Simulation summary

Task: estimate the r²SCAN+D4 result for rhombohedral BiAlF6 (R-3).
Answer: calculated smallest direct gap 6.221 eV

Task: estimate the HLE17 result for monoclinic Y3Sc2InN6 (C2/m) (+3.6% uniaxial strain along [010], other dimensions held).
Answer: calculated smallest direct gap 1.123 eV

Q: What does r²SCAN give for tetragonal Cu3AgCl4 (I-42m) (+1.6% biaxial strain in the (001) plane)?
A: The calculated smallest direct gap is 0.735 eV.

Task: estimate the mTASK result for trigonal ZrSnSSe3 (P3m1).
Answer: calculated smallest direct gap 1.913 eV

Task: estimate the r²SCANh result for rhombohedral KLaTl2I6 (R3).
Answer: calculated smallest direct gap 4.121 eV

Task: estimate the RS-DDH result for tetragonal LiO (P42/mnm) (-3% biaxial strain in the (001) plane).
Answer: calculated smallest direct gap 7.956 eV
As measured, unstrained LiO (P63/mmc) has an optical gap of 3.0 eV (powder, 295 K, UV/Vis diffuse reflectance).

Q: What does HSE give for monoclinic ScAgSSe (Cm) (-2% biaxial strain in the (010) plane)?
A: The calculated smallest direct gap is 2.413 eV.

Task: estimate the DSH result for CuPt-ordered InAlP2 (R3m) (-2% biaxial strain in the (0001) plane).
Answer: calculated smallest direct gap 2.451 eV
Experiment gives In0.5Al0.5P (zincblende random alloy, F-43m) a smallest direct gap of 2.6 eV (film, low-temperature optical absorption).

Q: What does r²SCAN+D3(BJ) give for Ruddlesden-Popper K3Zn2F7 (+2.4% biaxial strain in the (100) plane, other dimensions held)?
A: The calculated smallest direct gap is 6.141 eV.

Q: What does DD-r²SCANH give for α-GaN (+2% biaxial strain in the (10-10) plane, other dimensions held)?
A: The calculated smallest direct gap is 3.090 eV.
When unstrained GaN (P63mc) is measured, the band gap is 3.44 eV (direct).

Q: What does sX-LDA give for HP3-SiS2 (-1.6% biaxial strain in the (100) plane)?
A: The calculated smallest direct gap is 3.731 eV.

Task: estimate the r²SCAN result for orthorhombic ordered Mg0.25Zn0.75S (Amm2).
Answer: calculated smallest direct gap 2.854 eV
In the lab, Mg0.25Zn0.75S (alloy, P63mc) shows a band gap of 3.95 eV (film, 300 K, optical transmission).

Q: What does Hartree-Fock give for tetragonal Cu2TlBSe4 (I-4) (remark: doubtful: it relaxed to a cell whose proportions differ from the given one's by over 8%)?
A: The calculated smallest direct gap is 7.428 eV.

Task: estimate the r²SCANh result for γ-InSe (R3m) (-1.2% biaxial strain in the (0001) plane).
Answer: calculated smallest direct gap 1.500 eV
Measurements on unstrained InSe (rhombohedral, R3m) find a smallest direct gap of 1.35 eV.

Task: estimate the GGA-PBEsol result for orthorhombic CdSiPAs (I212121) (on the lattice of MgSiPAs).
Answer: calculated smallest direct gap 0.877 eV

Task: estimate the DD-r²SCANH result for tetragonal B3N2P (I-4m2) (+1.5% biaxial strain in the (110) plane, other dimensions held).
Answer: calculated smallest direct gap 2.814 eV

Q: What does HSE give for rhombohedral CsLuTeSe (R3m)?
A: The calculated smallest direct gap is 2.507 eV.

Task: estimate the GGA-PBEsol result for TiO2(B) (+1% uniaxial strain along [010], other dimensions held).
Answer: calculated smallest direct gap 2.950 eV
In the lab, unstrained TiO2 (anatase, I41/amd) shows a smallest direct gap of 3.5 eV.

Q: What does B3LYP give for tetragonal RbCl2F (P4/mmm) (+1% uniaxial strain along [100])?
A: The calculated smallest direct gap is 4.233 eV, the total energy per atom referenced to zero strain is 0.219 meV/atom and the uniaxial stress σ (positive in tension) is 0.237 GPa.

Q: What does HSE give for rhombohedral Sr2BN2Br (R-3m)?
A: The calculated smallest direct gap is 3.876 eV.

Task: estimate the HSE result for monoclinic PbO2 (C2/m).
Answer: calculated smallest direct gap 0.840 eV

Task: estimate the HSE result for tetragonal Li2SrGeS4 (I-42m).
Answer: calculated smallest direct gap 3.286 eV
Experimentally, it has a band gap of 3.75 eV (tetragonal).

Task: estimate the DD-RSH-CAM result for rhombohedral ZnSiSe3 (R-3).
Answer: calculated smallest direct gap 1.983 eV

Q: What does DFT-LDA give for CsLiTe (Pnma)?
A: The calculated smallest direct gap is 2.296 eV.

Q: What does GW (G0W0 from PBEsol) give for ScAs3Se6 (R3m) (on the lattice of ScSb3Se6)?
A: The calculated smallest direct gap is 0.976 eV.

Task: estimate the HSE result for monoclinic CsRbK2Cd4As4 (C2/m) (+2.4% uniaxial strain along [001]).
Answer: calculated smallest direct gap 0.378 eV

Q: What does GLLB-SC give for rhombohedral MgSrNF (R3m)?
A: The calculated smallest direct gap is 3.763 eV.

Task: estimate the r²SCAN result for monoclinic MgAgInTe3 (Cm) (on the lattice of MgAgGaTe3).
Answer: calculated smallest direct gap 0.983 eV

Q: What does HLE16 give for Cd2Zn2STe3 (P3m1)?
A: The calculated smallest direct gap is 1.190 eV.

Task: estimate the r²SCAN result for Ga5Al3Sb4As4 (Amm2).
Answer: calculated smallest direct gap 0.615 eV

Q: What does TASK give for tetragonal Mg2AgAlS4 (I-42m)?
A: The calculated smallest direct gap is 4.398 eV.

Task: estimate the HSE result for cubic Zn4Te3O (P-43m) (remark: doubtful).
Answer: calculated smallest direct gap 0.575 eV